[HSE] TaNb3Fe8 [R3m], no spin (remark: doubtful: the cells may differ in a second way, such as a distortion that only some of them made, so their differences needn't come from the stated change): volume = 12 Å³/atom
[GGA-PBEsol] Cr5Ir [P4/mmm, No. 123], -1% isotropic strain within the (100) plane (remark: doubtful): net moment = 0.1 μB/atom
[PET-OMat-S (machine-learned potential)] Ni2AuIn [P4/mmm, No. 123]: bulk modulus = 143 GPa
[r²SCAN] Hf5ZrC2P2 [Amm2, No. 38], (100) plane strained biaxially by +3%, remaining dimensions unchanged: mean distance to the nearest neighbour = 2.380 Å, shortest distance from C to its first shell of neighbours = 2.256 Å, longest distance from C to its first shell of neighbours = 2.350 Å
[r²SCAN] Ti8CuPdZn2 [I4/mmm, No. 139]: density = 5.968 g/cm³, mean distance to the nearest neighbour = 2.741 Å, lattice constant a = 4.205 Å, lattice constant c = 21.52 Å, mean distance from the Cu site to its 12 nearest neighbours = 2.815 Å
[B3LYP] SnPtS4 [P3m1], -3% biaxial strain in the (0001) plane, other dimensions held: calculated band gap = 1.9 eV
[SevenNet-0 (machine-learned potential)] CoAg3Cu4 [P2/m, No. 10]: shear modulus (Hill average) = 32.44 GPa, Young's modulus (Hill average) = 88.65 GPa, Poisson's ratio (Hill average) = 0.366, longitudinal speed of sound in a polycrystal = 4.073 km/s, transverse speed of sound in a polycrystal = 1.870 km/s, elastic Debye temperature = 258.8 K
[HSE] rhombohedral LaAlO3 [R-3c, No. 167]: calculated band gap = 5.5 eV; vs observed: band gap 5.6 eV (single crystal, optical measurement)
[GGA-PBEsol] KNbN2 [Fd-3m, No. 227]: Poisson's ratio (Hill average) = 0.389, longitudinal speed of sound in a polycrystal = 6.419 km/s, transverse speed of sound in a polycrystal = 2.733 km/s, elastic Debye temperature = 332.2 K
[GGA-PBEsol] FePdSe4 [R-3, No. 148]: density of states within about 0.4 eV of the Fermi level = 0.651 states/eV per atom, energy relative to the P21/c order = 23.45 meV/atom
[r²SCAN] Ni3Si4 [C2/m], +1.2% biaxial strain in the (010) plane (remark: doubtful: the k-mesh, or the interpolation on it, may be too coarse): density of states within about 0.2 eV of the Fermi level = 0.311 states/eV per atom
[WC] Pb3ZrTiRuO9 [Amm2]: net moment = 0.1 μB/atom
[WC] LiFeBr2I2 [C2], +1.5% biaxial strain in the (001) plane: net moment = 0.0 μB/atom
[rVV10] GeSeTe [Immm, No. 71]: energy of formation = -0.1 eV/atom
[HLE16] C6H14O5 [C2, No. 5], P = 3 GPa: calculated smallest direct gap = 8.035 eV
[r²SCAN] Cr8Ir [I4/mmm, No. 139], +3% uniaxial strain parallel to [001]: mean transverse strain = -0.758 %
[HSE] SrIn [R-3m, No. 166], relaxed from R-3m: energy of formation = -0.4 eV/atom
[GGA-PBEsol] MoMnFeZn [F-43m], on the lattice of MoMnFeAl: mean distance to the nearest neighbour = 2.508 Å, mean distance from the Zn site to its 8 nearest neighbours = 2.508 Å
[r²SCAN+D3(BJ)] EuOBr [P4/nmm, No. 129], +0.8% uniaxial strain parallel to [001]: volume = 21 Å³/atom; vs observed: unstrained EuOBr (P4/nmm): volume 20.57 Å³/atom (diffraction)
[GGA-PBEsol] Ba2SrWS6 [C2/m, No. 12] (remark: doubtful): hole mass (harmonic mean over directions) = 0.385 m_e
[r²SCAN] Ba3SrNi4O8 [Imm2, No. 44], uniaxial strain ∥ [001]: +1%, transverse dimensions constant (remark: doubtful): mean electron mass = 5.23 m_e
[BEEF-vdW] LiO2I [P42/ncm]: volume = 15 Å³/atom
[GGA-PBEsol] Rb2AgLaCl6 [Fm-3m, No. 225], in the Cs2AgLaCl6 lattice: lowest optical phonon at the zone centre (negative if imaginary) = -52.49 cm⁻¹, mean electronic relative permittivity = 3.102, long-wavelength refractive index (mean over directions) = 1.761, birefringence (extraordinary less ordinary index) = 0.000
[r²SCAN] SrRuO3 [P63/mmc, No. 194]: density = 6.337 g/cm³, mean distance to the nearest neighbour = 2.121 Å, lattice constant a = 5.586 Å, lattice constant c = 13.77 Å, mean distance from the Sr site to its 12 nearest neighbours = 2.804 Å; vs observed: SrRuO3 (orthorhombic perovskite, Pnma): density 6518 kg/m³
[r²SCAN] MgHf2Ni4Al [P-3m1]: density of states within about 0.4 eV of the Fermi level = 0.576 states/eV per atom
[HSE] Sc5SiTe4 [I4/m, No. 87], +4.5% isotropic strain within the (001) plane: density of states within about 0.2 eV of the Fermi level = 0.529 states/eV per atom, energy relative to the unstrained cell = 35.19 meV/atom, mean in-plane stress, positive in tension = 4.369 GPa
[MS-PBEl] ZnSe [Fm-3m, No. 225], P = 4 GPa: density of states within about 0.2 eV of the Fermi level = 0.307 states/eV per atom, mean Fermi velocity = 4.779 10⁵ m/s
[GGA-PBEsol] CoLa2C2 [I4/mmm, No. 139]: density = 6.690 g/cm³, mean distance to the nearest neighbour = 2.113 Å, lattice constant a = 3.844 Å, lattice constant c = 12.12 Å, mean distance from the Co site to its 2 nearest neighbours = 1.769 Å
[GGA-PBEsol] Fe2PtPd2Ni2 [C2/m]: lattice constant a = 8.198 Å, lattice constant b = 3.748 Å, lattice constant c = 5.879 Å, density = 11.87 g/cm³, mean distance to the nearest neighbour = 2.515 Å, β of the conventional cell = 99.53 °
[r²SCAN] Hg3Cd2S5 [R3m, No. 160]: energy of formation = -0.4 eV/atom
[MACE-MPA-0 (machine-learned potential)] NdCu2BiO2Se2 [P4mm, No. 99] (remark: without LO-TO splitting): top optical phonon = 409 cm-1
[SCAN0] Ca2AlBiO6 [Fm-3m, No. 225]: calculated band gap = 3.5 eV